Simulation summary

Compound; Space group; System; Theory; Remark; Result; measured
EuSeO3; R3m; -; DFT (r2SCAN); -; "density 5.89 g/cm³; cohesive energy 4.50 eV/atom"; -
U2ReIr; Pmm2, orthorhombic; -; DFT (r2SCAN); -; formation energy -0.23 eV/atom; -
Li2Fe3Ni9Si4P3; P-6; double counting: fixed, kelvin: 600; PBEsol+DMFT at 600 K with a fixed double counting, paramagnetic; -; "paramagnet's gap by DMFT 0.0 eV; mass enhancement by DMFT 2.1; electronic heat capacity coefficient γ by DMFT, per formula unit 81.9 mJ/(mol K²); paramagnet's largest lasting local moment along one axis by DMFT 1.1 μB; largest instantaneous local moment along one axis by DMFT 1.98 μB"; -
ordered AgTe0.5S1.5; Cc, monoclinic; -; hybrid DFT (HSE06); -; theoretical least direct gap 1.98 eV; -
orthorhombic strontium molybdate(IV); -; -; DFT (r2SCAN); -; volume 12.6 Å³/atom; -
antimony trioxide (Sb2O3); Cmc21, orthorhombic; -; r2SCAN+D4; -; magnetic moment 0.00 μB/atom; -
ScFe6Sn2Ge2; R-3m; -; DFT (r2SCAN); -; magnetic moment 0.00 μB/atom; -
BaSeF; P21/c; -; r2SCAN+rVV10; -; "density 4.93 g/cm³; energy above competing phases 100 meV/atom; cohesive energy 4.78 eV/atom"; -
manganese orthosilicate (Mn2SiO4); I-42d, tetragonal; -; r2SCAN+U; -; "largest altermagnetic splitting 0.29 eV; mean altermagnetic splitting 0.027 eV; lead of the best altermagnetic order over the best other 17.1 meV per magnetic atom"; -
RbRhO2; R-3m, rhombohedral; -; DFT (PBE); -; "density 6.58 g/cm³; energy above competing phases -56 meV/atom; cohesive energy 4.14 eV/atom"; -
zincblende cobalt(II) oxide; -; -; r2SCAN+U; -; "spin polarisation of a current along its best direction 0.0 %; largest altermagnetic splitting 0.00 eV; mean altermagnetic splitting 0.000 eV"; -
potassium trisulfide (K2S3); Cmc21, orthorhombic; -; DFT (PBE); -; "density 2.03 g/cm³; energy above competing phases -7 meV/atom; cohesive energy 2.99 eV/atom"; density = 2.146 g/cm³ (X-ray density)
strontium metaborate (SrB2O4); C2, monoclinic; -; DFT (PBE); -; volume 12.7 Å³/atom; SrB2O4 (Pbcn): volume = 12.26 Å³/atom (293 K, diffraction)
PdGa2S4; I4/m, tetragonal; -; hybrid DFT (HSE06); -; theoretical least direct gap 2.93 eV; -
KCrSe; P4/nmm; -; DFT (r2SCAN); -; "largest atomic moment 3.85 μB; magnetisation 0.00 T; lead of parallel spins over the best other order -388 meV per magnetic atom"; -
RbCuO; Cmcm, orthorhombic; -; DFT (r2SCAN); -; volume 23.5 Å³/atom; RbCuO (I4/m): volume = 22.12 Å³/atom (diffraction)
Li6O(PO4)Cl; F-43m; -; DFT (r2SCAN); -; "density 2.26 g/cm³; energy above competing phases 5 meV/atom; cohesive energy 4.54 eV/atom"; -
K2CaPdF6; R-3, rhombohedral; -; hybrid DFT (HSE06); -; "theoretical least direct gap 4.39 eV; density 3.45 g/cm³"; -
LaICl2; Cmcm, orthorhombic; -; DFT (r2SCAN); -; magnetic moment 0.00 μB/atom; -
cesium perrhenate (CsReO4); I41/a, tetragonal; -; r2SCANh; -; "theoretical least direct gap 5.80 eV; theoretical band gap with spin-orbit coupling 5.77 eV; density 4.97 g/cm³; energy above competing phases -205 meV/atom"; CsReO4 (orthorhombic H0_4, Pnma): density = 4.99 g/cm³
NaV7O8; Fm-3m, cubic; -; DFT (r2SCAN); -; "largest atomic moment 2.09 μB; magnetisation 0.00 T; size of the spin polarisation at Fermi level 0.0 %; lead of parallel spins over the best other order -321 meV per magnetic atom"; -
MgPoF6; R-3, rhombohedral; -; DFT (r2SCAN); -; formation energy -2.88 eV/atom; -
Ag2PdCl5; P-1, triclinic; gap: HSE06, wavelength: 589, thickness: 500; r2SCAN with independent particles and HSE06's gap, where absorption reaches 1 per μm; by direct transitions alone, 0.06 eV above the indirect gap; photon energy at which absorption reaches 1 per μm 0.69 eV; -
sodium bismuthate (NaBiO3); R3c, rhombohedral; -; DFT (r2SCAN); -; "density 7.06 g/cm³; energy above competing phases 44 meV/atom; cohesive energy 3.61 eV/atom"; NaBiO3 (R-3): density = 6.5 g/cm³ (given as relative density)